Computed values

DFT (r2SCAN) run on ordered In2Si0.5Ge1.5O7 (No. 166) (remark: without LO-TO splitting) finished: highest phonon wavenumber at q = 0 (without LO–TO splitting) = 852 cm-1
DFT (r2SCAN) run on PtCu2In (P4/mmm) finished: bulk resistivity at room temperature = 9.0 micro-ohm cm
DFT (PBEsol) run on Ti4Si3Pt (No. 65) (remark: doubtful: it relaxed to a cell whose proportions differ from the given one's by over 8%) finished: DOS within ~0.2 eV of E_F = 0.658 states/eV per atom, Hill-averaged shear modulus G_H = 77.46 GPa, E_Hill = 201.8 GPa, polycrystalline Poisson's ratio ν (Hill average) = 0.302, longitudinal acoustic velocity (polycrystalline average) = 6.309 km/s, transverse acoustic velocity v_T in polycrystalline form = 3.357 km/s
DFT (PBEsol) run on Ba2V3O9 (No. 4) finished: mean atomic volume = 14.6 Å^3/atom; vs measured: volume = 14.70 Å³/atom (diffraction)
DFT (PBEsol) run on LiCdP (No. 166) finished: effective mass of electrons = 0.11 m_e
hybrid DFT (HSE06) run on Pb2LaNbO6 (I4/m), on the lattice of Ba2LaNbO6 finished: mean nearest-neighbour distance = 2.176 Å, average distance from the Pb site to its 8 nearest neighbors = 2.859 Å
DFT (r2SCAN) run on Pt4Ag (No. 166) finished: mean atomic volume = 15.6 Å^3/atom
HSE06+BSE run on CsRb2PF6 (No. 146) finished: electron–hole binding energy of the lowest direct excitonic state = 1.611 eV, E_X (lowest bright state) = 4.534 eV, n_BSE(589 nm) = 1.592
DD-r2SCANH run on ordered Al0.25Ga0.75N (No. 25) finished: computed energy band gap = 4.17 eV; vs measured: Al0.25Ga0.75N (alloy, P63mc): band gap = 3.95 eV (film, 106 nm, 300 K, spectroscopic ellipsometry)
MS-B86bl run on GaAl2PSb2 (No. 156), biaxially strained by +1.2% in the (0001) plane finished: mean atomic volume = 27.3 Å^3/atom
DFT (PBEsol) run on TiRhAs (F-43m) (remark: without LO-TO splitting) finished: highest phonon wavenumber at q = 0 (without LO–TO splitting) = 258 cm-1
WC run on AgAlS2 (R3m) finished: mean atomic volume = 18.1 Å^3/atom; vs measured: AgAlS2 (P3m1): volume = 18.14 Å³/atom (diffraction)
MACE-MPA-0 (machine-learned potential) run on InYCu4 (F-43m) finished: lowest zone-centre optic mode frequency (negative when imaginary) = 96.32 cm-1
PET-OMat-S (machine-learned potential) run on MgAgInTe3 (No. 8), keeping the MgAgGaTe3 lattice (remark: without LO-TO splitting) finished: highest phonon wavenumber at q = 0 (without LO–TO splitting) = 270 cm-1
DFT (PBEsol) run on SnPb3 (Pm-3m) finished: mean atomic volume = 29.2 Å^3/atom
M06 run on K2PtS2 (Immm), +2% biaxial strain in the (010) plane finished: computed energy band gap = 3.42 eV